Calculated properties

Formula & Symmetry & System & Method & Remark & Result & measured \\
\hline
FeLa2NaO6 & R-3, #148 & -1% biaxial strain in the (11-20) plane & PBEsol & - & c-axis lattice parameter 12.88 Å; density ρ 6.286 g cm⁻³; mean nearest-neighbour distance 1.980 Å; shortest center-to-vertex distance in the Na coordination polyhedron 2.171 Å; first-shell Na bond distance (max.) 2.198 Å; perpendicular strain ε_⊥ along the (11-20) normal 0.811 % & - \\
PdCoFe2 & P4/mmm, #123 & - & AM05 & - & average DOS within approximately ±0.2 eV of the Fermi level 0.753 states/eV per atom; mean Fermi velocity ⟨v_F⟩ 3.274 10⁵ m/s; degree of spin polarisation around E_F -60.20 %; highest spin magnetic moment among all atomic sites 2.838 μB & - \\
Nb2MgPbSr2O9 & P-3m1, #164 & at 15 GPa & vdW-DF-cx & - & calculated electronic band gap 2.94 eV & - \\
Co2NiCu & Pmm2 & - & MACE-MPA-0 (machine-learned potential) & - & atomic volume 11.2 A^3/atom & - \\
orthorhombic PdS2 & Pbca, #61 & - & rev-vdW-DF2 & - & lattice constant a 5.511 Å; unit cell dimension b 5.588 Å; c-axis lattice parameter 7.384 Å; density ρ 4.981 g cm⁻³; mean nearest-neighbour distance 2.183 Å & a = 5.46, b = 5.541, c = 7.531 Å (diffraction, on the paper's own axes), density = 4.75 g/cm³ \\
MoTe2 & - & 2D form, -0.8% biaxial strain in its plane & PBEsol & - & calculated electronic band gap 0.00 eV & - \\
SiGe & Ama2, #40 & -0.8% uniaxial strain along [100] & r2SCAN & - & lattice constant a 3.893 Å; unit cell dimension b 11.12 Å; c-axis lattice parameter 7.847 Å; density ρ 3.939 g cm⁻³; mean nearest-neighbour distance 2.376 Å; shortest center-to-vertex distance in the Si coordination polyhedron 2.365 Å & - \\
Sn2GeSi & P3m1, #156 & +3% uniaxial strain along [0001], other dimensions held & LAK & - & average DOS within approximately ±0.2 eV of the Fermi level 0.207 states/eV per atom & - \\
Ti3ZrSi8 & Amm2, #38 & -1.5% uniaxial strain along [100] & r2SCAN & - & lattice constant a 7.069 Å; unit cell dimension b 3.590 Å; c-axis lattice parameter 13.94 Å; density ρ 4.313 g cm⁻³; mean nearest-neighbour distance 2.492 Å; shortest center-to-vertex distance in the Si coordination polyhedron 2.354 Å & - \\
WNbS2Se2 & - & 2D form, +1.5% biaxial strain in its plane & PBEsol & - & mean nearest-neighbour distance 2.459 Å; thickness between the outermost atoms 3.206 Å; shortest center-to-vertex distance in the W coordination polyhedron 2.403 Å; first-shell W bond distance (max.) 2.549 Å & - \\
GeAl2Te4 & R-3m, #166 & - & LDA & - & calculated electronic band gap 0.00 eV & - \\
NiFe3Na3O8 & R-3m, #166 & - & CHGNet 0.3.0 (machine-learned potential) & - & atomic volume 11.3 A^3/atom & - \\
MoHfN2 & P-6m2, #187 & - & LAK & - & formation energy from the elements -0.96 eV atom⁻¹ & - \\
SnGe3O8 & Immm, #71 & -0.8% uniaxial strain along [010] & rigid-ion Morse (force field) & - & E_strain 0.826 meV atom⁻¹; axial stress under uniaxial loading (tensile positive) -3.321 GPa & - \\
AlTi4C2Sb & P-6m2, #187 & - & r2SCAN & - & average DOS within approximately ±0.2 eV of the Fermi level 0.393 states/eV per atom & - \\
GaAlBN3 & P3m1 & - & PBE & - & directional harmonic mean hole mass ⟨1/m_h*⟩⁻¹ 0.787 m0 & - \\
delafossite AlCuO2 & R-3m, #166 & - & rVV10 & - & calculated minimum direct band gap 2.641 eV & - \\
VCr3Tl2O8 & R-3m, #166 & - & r2SCAN & - & highest spin magnetic moment among all atomic sites 3.010 μB & - \\
Ni9Pt2Mn & Cmmm, #65 & - & LDA & - & magnetic moment 0.72 Bohr magnetons per atom & - \\
Au2NaClBr2 & P3m1 & - & PBE & without LO-TO splitting & highest optical phonon frequency at Γ 152 cm-1 & - \\
HgMgO2 & P3m1, #156 & - & PBEsol0 & - & calculated electronic band gap 1.49 eV & - \\
MgTaNbO6 & P42nm & +2.25% biaxial strain in the (001) plane & PBEsol & without LO-TO splitting & highest optical phonon frequency at Γ 835 cm-1 & - \\
Na2H2PCl & Amm2, #38 & - & PBE+D3 & doubtful: it includes the strain energy of another functional's geometry & formation energy from the elements -0.65 eV atom⁻¹ & - \\
SnS2 & Fd-3m & -0.5% biaxial strain in the (001) plane & PBE & doubtful & ε_s 14.0 & unstrained SnS2 (P-3m1): static permittivity = 17.8 (in the basal plane) \\
Sn4Co7 & P-6m2, #187 & - & PBE & - & average DOS within approximately ±0.4 eV of the Fermi level 1.318 states/eV per atom; degree of spin polarisation around E_F -50.20 %; highest spin magnetic moment among all atomic sites 1.261 μB & - \\
Cu7GeSi & P3m1, #156 & - & PBE & - & formation energy from the elements 0.01 eV atom⁻¹ & - \\
YN & P4/nmm, #129 & - & PBEsol & - & density ρ 5.704 g cm⁻³; mean nearest-neighbour distance 2.278 Å; lattice constant a 4.213 Å; c-axis lattice parameter 3.375 Å; shortest Y nearest-neighbor distance 2.278 Å & YN (Fm-3m): density = 5.89 g/cm³ (X-ray density) \\
TiMoCu2 & P4mm & - & EAM (force field) & doubtful: it relaxed to a cell whose proportions differ from the given one's by over 8% & elastic stiffness constant C44 80.80 GPa; isotropic Poisson ratio (VRH) 0.304; v_L (polycrystal) 5.134 km s⁻¹; aggregate shear-wave velocity V_S 2.725 km s⁻¹; elastic Debye temperature θ_D 370.8 K & - \\
LiMnO2 & Pmmn & - & HSE06 & doubtful: differences from other cells or methods may come from unequal k-meshes, smearings or other settings & highest spin magnetic moment among all atomic sites 3.243 μB & ordered moment = 3.69 μB (for Mn, at 11 K, by neutron diffraction, on a powder) \\
AlGa3PAs3 & Cm, #8 & +1.6% biaxial strain in the (010) plane & PBEsol+D3 & - & calculated minimum direct band gap 0.783 eV & - \\
LiCl & P63mc & - & vdW-DF-cx & - & lowest zone-center optical phonon frequency (negative if imaginary) 66.38 cm-1 & - \\
MoTiHfS6 & - & 2D form & r2SCAN & - & magnetic moment 0.22 Bohr magnetons per atom & - \\